Computed values

| crystal | space group | system | experiment | method | remark | result |
|---|---|---|---|---|---|---|
| CsBa2AsCl2 | #187 | +0.75% uniaxial strain along [11-20] | - | GW (G0W0@PBE) | - | computed Eg^dir 1.761 eV |
| ZrGePbO6 | #3 | - | - | HSE06@PBE | - | computed energy gap 3.88 eV |
| alpha-tin | #227 | - | volume = 34.19 Å³/atom (diffraction) | DFT (PBE) | - | atomic volume 36.8 Å3/atom |
| BaBi2Te4 | - | nanosheet | - | DFT (PBEsol) | - | average in-plane Young's modulus of the sheet 56.64 N/m; hole conductivity effective mass (directional harmonic mean) 0.538 m_e |
| PbSi5N8 | #166 | - | - | SevenNet-l3i5 (machine-learned potential) | - | atomic volume 9.7 Å3/atom |
| CaMg2Sb2 | #164 | on the lattice of CaMg2Bi2 | unstrained CaMg2Sb2 (P-3m1): longitudinal speed of sound = 4.33 km/s (polycrystal), transverse speed of sound = 2.716 km/s (polycrystal) | r2SCAN+D4 | - | second-order elastic constant C13 14.93 GPa; second-order elastic constant C33 65.20 GPa; second-order elastic constant C44 26.06 GPa; Hill-averaged Poisson ratio 0.197; polycrystalline longitudinal sound velocity 4.367 km/s; polycrystalline shear wave velocity 2.682 km/s |
| V2Ta3C5 | #12 | - | - | rVV10 | - | computed energy gap 0.00 eV |
| Co2PtNiGe8 | C2/m | +1.6% biaxial strain in the (001) plane | - | DFT (r2SCAN) | - | N(E) within ~0.4 eV of EF 0.303 states/eV per atom; energy relative to the unstrained structure 4.080 meV/atom; mean in-plane stress (negative in compression) 2.651 GPa |
| B2NP | #187 | - | - | MACE-MPA-0+D3(BJ) (machine-learned potential) | - | atomic volume 11.6 Å3/atom |
| Co2Cu3Al5 | P4/mmm | - | - | DFT (PBE) | - | lowest optical phonon frequency at Γ (imaginary shown as negative) 79.44 cm^-1 |
| Na2Li2OSe | #166 | - | - | DFT (PBEsol) | doubtful | hole conductivity effective mass (directional harmonic mean) 0.683 m_e |
| KLaNBr | #160 | +1.6% biaxial strain in the (11-20) plane, other dimensions held | - | hybrid DFT (HSE06) | - | computed Eg^dir 3.667 eV |
| SnSSe | #164 | - | - | PET-OMat-S+D3(BJ) (machine-learned potential) | - | second-order elastic constant C44 8.03 GPa; Hill-averaged Poisson ratio 0.251 |
| silicon phosphide | - | nanosheet | - | HSE06@PBE | - | IP 6.20 eV |
| Al4Te2SeS | P3m1 | - | - | PBE+D3(BJ) | doubtful | average electronic part of the relative permittivity 7.628; n∞ (orientational average) 2.762 |
| Si3Ge5 | #25 | +1.5% biaxial strain in the (100) plane | - | DFT (PBEsol) | without LO-TO splitting | top zone-centre optical mode 442 cm^-1 |